First-principles data

G0W0 with spin-orbit coupling run on tetragonal AlBe₂LiTe₄ in I4̄2m finished: calculated band gap = 3.21 eV
r2SCAN meta-GGA run on Ca2NiAl4Si2 in I4/mmm finished: calculated band gap = 0.00 eV
DD-r²SCANH run on trigonal Mg₄O₉V₂ in P3̄c1 finished: calculated band gap = 4.24 eV
HSE06 hybrid DFT run on hexagonal OSr in P6₃/mmc finished: calculated band gap = 4.95 eV [experiment: OSr (NaCl type, Fm-3m): band gap = 6.0 eV (approximate)]
HSE06 hybrid DFT run on paraguanajuatite (Bi₂Se₃) finished: calculated band gap = 0.65 eV [experiment: band gap = 0.27 eV (tetradymite, 298 K)]
r2SCAN meta-GGA run on KTaO3 in Pm-3m finished: calculated band gap = 2.62 eV [experiment: band gap = 3.5 eV (powder, diffuse reflectance)]
HSE06 hybrid DFT run on tetragonal P₂S₅Si₄ in P4₂/mcm finished: calculated band gap = 3.52 eV
r2SCAN meta-GGA run on rhombohedral BeLi₂Pd₂ in R3̄m finished: calculated band gap = 0.00 eV
DD-RSH-CAM with spin-orbit coupling run on K5LaBi4Te10 in C2/m finished: calculated band gap = 1.42 eV
HSE06 hybrid DFT run on Li2Mg3SnP4 in P-42m finished: calculated band gap = 1.67 eV
HSE06 hybrid DFT run on YMo3O6 in P-1 finished: calculated band gap = 0.00 eV
HSE06 hybrid DFT run on monoclinic Ba₂Hf₃O₈ in C2/m finished: calculated band gap = 5.70 eV
HSE06 hybrid DFT run on orthorhombic MoSb₃ in Cmce finished: calculated band gap = 0.00 eV
HSE06 hybrid DFT run on α-GeMg₂O₄ finished: calculated band gap = 5.50 eV [experiment: GeMg2O4 (spinel, Fd-3m): optical gap = 5.1 eV (film, spectroscopic ellipsometry)]
HSE06 hybrid DFT run on tetragonal TlY(C₂O₄)₂·4H₂O in I4₁/a finished: calculated band gap = 4.07 eV
G0W0 with spin-orbit coupling run on rhombohedral BiMgO₆SbSr in R3 finished: calculated band gap = 4.46 eV
HSE06 hybrid DFT run on Zn2TiGeN4 in I-4 finished: calculated band gap = 3.94 eV
HSE06 hybrid DFT run on GdIn7Se20 in P1 finished: calculated band gap = 1.85 eV
r2SCAN meta-GGA run on Sr2Ag(BO3)2 in C2/m finished: calculated band gap = 0.66 eV
r2SCAN meta-GGA run on cubic C₃₂Nb₃₁ in Pm3̄m finished: calculated band gap = 0.00 eV
HSE06 hybrid DFT run on EuTiO3 in Pm-3m finished: calculated band gap = 0.62 eV
HSE06 with spin-orbit coupling run on CuGeSiP3 in Cc finished: calculated band gap = 0.77 eV
r²SCAN+rVV10 run on hexagonal In₄Mg₂Te₅ in P6̄m2 finished: calculated band gap = 0.00 eV
HSEsol run on triclinic Be₇Mg₄SiTe₁₂ in P1 finished: calculated band gap = 1.42 eV
r2SCAN meta-GGA run on monoclinic Dy₅O₁₂Os₂ in C2/m (remark: 4f levels left out) finished: calculated band gap = 0.58 eV
HSE06 hybrid DFT run on monoclinic CeK₂O₃ in C2/m finished: calculated band gap = 4.20 eV
r2SCAN meta-GGA run on orthorhombic K₃O₄Ta in Pmn2₁ finished: calculated band gap = 4.14 eV
HSE06 hybrid DFT run on trigonal B₈Ba₂₄IrO₂₄P₇ in P3̄m1 finished: calculated band gap = 2.00 eV
revTPSS run on monoclinic Ag₄GaPt₄ in C2/m finished: calculated band gap = 0.00 eV
HSE06 hybrid DFT run on monoclinic RhSi in P2₁/c finished: calculated band gap = 0.00 eV
r2SCAN meta-GGA run on Fe3Co5NiGaSi2 in Pmn21 finished: calculated band gap = 0.00 eV
HSE06 hybrid DFT run on rhombohedral Cs₂GeO₅Ti in R3 finished: calculated band gap = 5.41 eV